aluminium; PBEsol+D3(BJ); volume per atom: 15.6 Å³ per atom [experiment: volume 16.60 Å³/atom (diffraction)]
gallium mononitride, +0.75% (0001) biaxial strain; Tersoff (force field); volume per atom: 11.5 Å³ per atom [experiment: unstrained GaN (P63mc): volume 11.52 Å³/atom (diffraction)]
Ca2H3PO6 (P-62m), +2.4% uniaxial strain parallel to [0001]; r²SCAN; volume per atom: 10.6 Å³ per atom
boron nitride (P63/mmc), +2.4% (0001) biaxial strain; rVV10; volume per atom: 9.6 Å³ per atom [experiment: unstrained BN (P63/mmc): volume 9.04 Å³/atom (diffraction)]
rubidium iron molybdate (P-3m1), -1.5% uniaxial strain parallel to [1-100]; PET-OMat-S (machine-learned potential) (remark: doubtful: it relaxed to a cell whose proportions differ from the given one's by over 8%); volume per atom: 18.4 Å³ per atom
Y3Ru (Pnma); GGA-PBEsol; volume per atom: 25.6 Å³ per atom
PtPdSi2 (P21/m); optB88-vdW; volume per atom: 15.4 Å³ per atom
zirconium(IV) silicate (C2/m); MACE-MPA-0 (machine-learned potential); volume per atom: 12.5 Å³ per atom [experiment: ZrSiO4 (I41/amd): volume 10.93 Å³/atom (diffraction)]
nickel(II) hexafluorosilicate (P4/mmm); rev-vdW-DF2; volume per atom: 14.7 Å³ per atom
cobalt metal (Fm-3m); r²SCAN; volume per atom: 10.9 Å³ per atom [experiment: volume 11.13 Å³/atom (diffraction)]
TaNbO5 (Pmn21), -1% uniaxial strain along [010]; MACE-MPA-0 (machine-learned potential); volume per atom: 14.4 Å³ per atom
WMo3S8 (Pmm2), -1% (010) biaxial strain; rev-vdW-DF2; volume per atom: 17.7 Å³ per atom
GeSn2SiO8 (Cmm2); MACE-MPA-0 (machine-learned potential); volume per atom: 10.6 Å³ per atom
Sc2TiGeO7 (Cmc21); SevenNet-l3i5+D3(BJ) (machine-learned potential); volume per atom: 10.9 Å³ per atom
InGa2SbBi2 (P3m1), -0.75% biaxial strain in the (0001) plane; PET-OMAD-S (machine-learned potential); volume per atom: 32.3 Å³ per atom
RuCoPdSi6 (Imm2); SevenNet-l3i5 (machine-learned potential) (remark: doubtful: it relaxed to a cell whose proportions differ from the given one's by over 8%); volume per atom: 14.4 Å³ per atom
BaCaMgTeO6 (F-43m); PBE+D3(BJ); volume per atom: 13.1 Å³ per atom
In5AlP5As (P3m1), +1.6% uniaxial strain parallel to [1-100]; GFN1-xTB (tight binding); volume per atom: 25.9 Å³ per atom
zinc-blende aluminum monophosphide (F-43m), at 6 gigapascals; GGA-PBEsol; volume per atom: 19.2 Å³ per atom
CdZnS2 (P-4m2); LDA; volume per atom: 21.5 Å³ per atom
HfNbVTiO8 (Pmmm); PET-OMat-S (machine-learned potential); volume per atom: 11.7 Å³ per atom
Sr2HfRuO6 (P4/mmm); r²SCAN; volume per atom: 13.0 Å³ per atom
CSi5N8 (I-4); PET-MAD-S 1.6 (machine-learned potential); volume per atom: 8.9 Å³ per atom
GaAlO3 (Cm), +0.5% biaxial strain in the (001) plane; SevenNet-l3i5 (machine-learned potential); volume per atom: 10.4 Å³ per atom
NiAs-type molybdenum mononitride, +2.25% (0001) biaxial strain; GGA-PBE; volume per atom: 10.4 Å³ per atom [experiment: unstrained MoN (P63mc): volume 10.01 Å³/atom (diffraction)]
Mo5B2Si (I4/mcm); r²SCAN; volume per atom: 12.6 Å³ per atom [experiment: volume 12.47 Å³/atom (diffraction)]
In2Ga2SSe3 (P3m1); r2SCAN+D4; volume per atom: 26.3 Å³ per atom
Hg2PBr (R3m); LDA; volume per atom: 27.7 Å³ per atom
ferroelectric lithium metaniobate (R3c); PET-OMAD-S (machine-learned potential); volume per atom: 10.5 Å³ per atom [experiment: volume 10.62 Å³/atom (300 K, diffraction)]
MnSbSe2I (C2/m), spins ferromagnetic; r²SCAN; volume per atom: 27.9 Å³ per atom [experiment: MnSbSe2I (C2/m): volume 27.15 Å³/atom (153 K, diffraction)]
BiCu3S3 (R-3), -1.6% (0001) biaxial strain; GGA-PBE; volume per atom: 18.8 Å³ per atom [experiment: unstrained BiCu3S3 (P212121): volume 19.26 Å³/atom (diffraction)]
TaNbC2 (P-6m2), -0.8% (0001) biaxial strain; PW91; volume per atom: 11.5 Å³ per atom